DFT results

(010) CdNa2Se4Sn surface in C2/m, no. 12, 9.9 Å thin film | PBE0@PBE | calculated smallest direct gap 1.980 eV
Ca8SCl15 in Cm, far pair | LDA | net spin moment of the cell 2 μB | largest spin moment on one atom 0.839 μB
(111) fluorite-type Al2Cu surface in Fm-3m, no. 225, 6.6 Å thin film | PBEsol | surface energy 1.39 J/m²
(100) NbPS4 surface in I-4, no. 82, 11.3 Å thin film | HSE06 (remark: doubtful: the cells may differ in a second way, such as a distortion that only some of them made, so their differences needn't come from the stated change) | calculated smallest direct gap 1.727 eV
Cu2Y in Imma, no. 74 | PBEsol | lattice constant a 4.236 Å | lattice constant b 6.725 Å | lattice constant c 7.215 Å [measured: a = 4.308, b = 6.891, c = 7.303 Å (diffraction, on the paper's own axes)]
In5Al3Te8 in C2 | r2SCAN0 | calculated band gap 1.16 eV
FeMnO7V2 in C2, no. 5, neutral O vacancy defect (Va(O)) (site 2 of 4), periodic cell with 33 atoms | PBE | largest shift of a host atom 0.415 Å
(11-20) N2NbV surface in P3m1, no. 156, 4.7 Å thin film | PBE | mean distance to the nearest neighbour 1.897 Å | distance between the film's outermost nuclei 3.314 Å | shortest distance between two atoms 1.845 Å
O8Ti3W in Cmmm, no. 65 | LDA | largest spin moment on one atom 0.000 μB
ordered In0.5Ga0.5P in Pmn21, no. 31 | HSE06@PBE | calculated smallest direct gap 1.848 eV [measured: In0.5Ga0.5P (alloy, F-43m): band gap = 1.9 eV (295 K)]
CuZnSe2 in R3m, (11-20) surface, 5.9 Å film | PBE | density of states within about 0.2 eV of the Fermi level 0.944 states/eV per atom
(100) ordered Zr0.5Ti0.5O2 surface in Pmn21, no. 31, 3.9 Å thin film | PBE+U | electron affinity 2.86 eV
(110) zincblende InP surface in F-43m, no. 216, 8.4 Å thin film | PET-OMat-S (machine-learned potential) | surface energy 0.58 J/m² [measured: surface energy = 0.86 J/m² (single crystal, (110) face, indentation bend fracture)]
antiperovskite Ca3SnO in Pm-3m | PBEsol+D3 | volume 21.4 Å³ per atom [measured: volume = 22.59 Å³/atom (diffraction)]
Sb2Te3 in R-3m, no. 166 | PBE+D3(BJ) | volume 31.2 Å³ per atom [measured: volume = 31.97 Å³/atom (302 K, diffraction)]
(110) zincblende Si0.5Ge0.5 surface, 5.9-Å-thick slab passivated with hydrogen | r2SCAN | surface energy relative to the bulk and H2 molecules 0.230 J/m²
O6Sr2TiZr in I4/m, no. 87, N substituting for O (N(O)) (6-fold site), 4.17% N doping | r2SCAN | calculated widest gap near the Fermi level 2.222 eV | calculated gap between filled and empty levels 0.000 eV
MoPt2Si3 in Pmc21, no. 26, Zn substituting for Pt (Zn(Pt)) (5-fold site), 1 of 8 replaced | PBEsol | density of states within about 0.4 eV of the Fermi level 0.265 states/eV per atom
AlAs2Ga2P in Imm2, no. 44 | SCAN | calculated band gap 1.24 eV
(100) CdS2SeZn2 surface in I-4m2, no. 119, 4.0 Å thin film | r2SCAN | calculated band gap 2.66 eV
In in P63/mmc, (0001) surface, 8.3 Å film | PBEsol | density of states within about 0.2 eV of the Fermi level 0.573 states/eV per atom
BiSbTe3 in R3m, sheet, 1 layer | PBE+D3 (remark: doubtful) | ionization potential 5.17 eV
beta-Cl2Mg, 2D sheet, 2-layer | rev-vdW-DF2 | mean distance to the nearest neighbour 2.507 Å | height between the outermost atoms 8.597 Å | mean spacing of the layers 5.844 Å
Mo2SeTe3 in Pm, sheet, 2 layers | PBE+D3(BJ) | cleavage energy 0.58 J/m²